C40 TaSi₂ was studied in r²SCAN+rVV10, where its modulus of elasticity in shear equals 160 GPa and its modulus of elasticity equals 378 GPa. Experiment gives it a shear modulus of 151 GPa (295 K, resonant ultrasound spectroscopy) and a Young's modulus of 337 GPa (293 K). Al23O7 (P3m1) was studied in r²SCAN+rVV10, where its ΔEf equals -1.2 eV/atom. SnCl2 (P-3m1) was studied in HSE06+D3, where its theoretical band gap equals 2.8 eV. Measurements on SnCl2 (Pnma) find a band gap of 3.9 eV (300 K, diffuse reflectance). ordered Ba₀.₂Ca₀.₈O (No. 166) was studied in r²SCAN, where its ΔEf equals -3.1 eV/atom.